formula	symmetry	system	method	remark	result	observed
C7H5IO2	P2_1	at p = 1.5 GPa	LDA	doubtful	electron effective mass 4.08 m_e	-
Pt8Cu	I4/mmm	using the Rh8Cu cell parameters	PET-OMat-S (machine-learned potential)	-	elastic constant C44 137.7 GPa; Poisson's ratio (Hill average) 0.382; longitudinal speed of sound in a polycrystal 4.811 km/s; transverse speed of sound in a polycrystal 2.105 km/s; elastic Debye temperature 294.5 K	-
Pd3Sn	Fm-3m	-	PBEsol	-	volume 15.8 Å³/atom	Pd3Sn (Pm-3m): volume 15.71 Å³/atom (diffraction)
C10H8BrSb3O2	P21/m	-	LDA	-	hole mass (harmonic mean over directions) 0.661 m_e	-
NiAgIr6	P4/mmm	-	PBEsol	-	density of states within about 0.2 eV of the Fermi level 1.529 states/eV per atom; spin polarisation near the Fermi level -13.63 %; shear modulus (Hill average) 133.6 GPa; Young's modulus (Hill average) 351.3 GPa; elastic constant C11 449.5 GPa; elastic constant C12 251.3 GPa	-
UFe2Ge2	I4/mmm	-	PBEsol	-	lattice constant a 3.986 Å; lattice constant c 9.470 Å; density 10.92 g/cm³; mean distance to the nearest neighbour 2.453 Å	a = 4.024, c = 9.964 Å (ThCr2Si2 type)
VCrMnGe	F-43m	-	PET-OMat-S (machine-learned potential)	-	formation energy -0.20 eV/atom	-
C16H11ClO	P1	-	rVV10	-	hole mass (harmonic mean over directions) 2.542 m_e	-
Na2UF8	I4/mmm	(001) biaxial strain, ε = +1.2%	r²SCAN	-	hole mass (harmonic mean over directions) 4.010 m_e; energy relative to the unstrained cell 0.526 meV/atom; mean in-plane stress, positive in tension 0.471 GPa	-
Ni6AlTe2	I4mm	+3% uniaxial deformation along [001]	r²SCAN	-	density of states within about 0.2 eV of the Fermi level 0.565 states/eV per atom; energy relative to the unstrained cell 2.709 meV/atom; uniaxial stress, positive in tension 2.203 GPa	-
CrMoPt2Ni12	Cmmm	-	PBEsol	-	magnetic moment 0.06 μB/atom	-
Pt12CuNi2	I4/m	-	SevenNet-0 (machine-learned potential)	-	lowest optical phonon at the zone centre (negative if imaginary) 58.00 cm⁻¹	-
FePt4Zn	P4/mmm	under biaxial strain of -4.5% in the (001) plane, other dimensions fixed	PBEsol+DMFT	-	largest lasting moment of a d shell in the paramagnet 2.248 μB; largest instantaneous moment of a d shell 2.608 μB	-
CdBeZn2S4	I-42m	-	PBEsol	-	electron effective mass 0.20 m_e	-
Zr3Ru	Pm-3n	-	r²SCAN	-	density 7.846 g/cm³; mean distance to the nearest neighbour 2.786 Å; lattice constant a 5.413 Å; mean distance from the Zr site to its 14 nearest neighbours 3.145 Å	-
Ti2CoAl	I4/mmm	-	EAM (force field)	doubtful: it relaxed to a cell whose proportions differ from the given one's by over 8%; without LO-TO splitting	highest zone-center phonon 297 cm-1	-
Ni3P2	P-4m2	-	HSE06	-	lowest optical phonon at the zone centre (negative if imaginary) 99.91 cm⁻¹	-
Ga5PAs3Sb	Imm2	-	HSE12s+SOC	-	calculated band gap 0.99 eV	-
KBaMo6Te6	P-6	-	r²SCAN	-	calculated band gap 0.00 eV	-
MgLi2SiS4	I-42m	-	N12	-	elastic constant C13 35.81 GPa; elastic constant C33 59.51 GPa; elastic constant C44 25.40 GPa; Poisson's ratio (Hill average) 0.307; longitudinal speed of sound in a polycrystal 6.069 km/s; transverse speed of sound in a polycrystal 3.203 km/s	-
MgAg2F8	I422	-	PET-MAD-S 1.6 (machine-learned potential)	-	volume 12.9 Å³/atom	-
La5AgS8	I-4	(100) biaxial strain, ε = +0.8%	MACE-MPA-0 (machine-learned potential)	-	volume 23.9 Å³/atom	-
Co5Pd2Ni5	C2/m	(010) biaxial strain, ε = -3%	r²SCAN	-	magnetic moment 1.14 μB/atom	-
NiGe2P3	Cm	-	PET-OMat-S (machine-learned potential)	-	shear modulus (Hill average) 29.97 GPa; Young's modulus (Hill average) 79.98 GPa; Poisson's ratio (Hill average) 0.335; longitudinal speed of sound in a polycrystal 5.283 km/s; transverse speed of sound in a polycrystal 2.635 km/s; elastic Debye temperature 329.6 K	-
CdHg4SeTe4	Imm2	(001) biaxial strain, ε = -2%	MACE-MPA-0 (machine-learned potential)	-	volume 35.1 Å³/atom	-
Sc4PtCu2Ga	R-3m	-	HSE06	-	density of states within about 0.2 eV of the Fermi level 0.513 states/eV per atom	-
Ge2SeTe	-	sheet, -1.5% biaxial strain in its plane	LDA	-	energy relative to the unstrained cell 4.371 meV/atom; mean in-plane stress, positive in tension -1.125 N/m	-
Sc2Co3Ir3B4	P6/mmm	+1.12% shear strain between [1-100] and [0001]	CHGNet 0.3.0 (machine-learned potential)	-	energy relative to the unstrained cell 0.270 meV/atom; shear stress 0.619 GPa	-
HfZrMoTiO8	P222	-	sX-LDA	-	largest spin moment on one atom 1.777 μB	-
NbCrMo6	P4/mmm	-	PBEsol	-	reflectance at 589 nm 66.43 %; refractive index at 589 nm 3.994; extinction coefficient at 589 nm 4.759; refractive index at 193 nm 0.854; extinction coefficient at 193 nm 3.132	-
Nb5Mn3	P4/mmm	-	r²SCAN	doubtful: it includes the strain energy of another functional's geometry	formation energy 0.05 eV/atom	-
Fe11Si5	Pm-3m	-	HISS	doubtful	volume 12.2 Å³/atom	-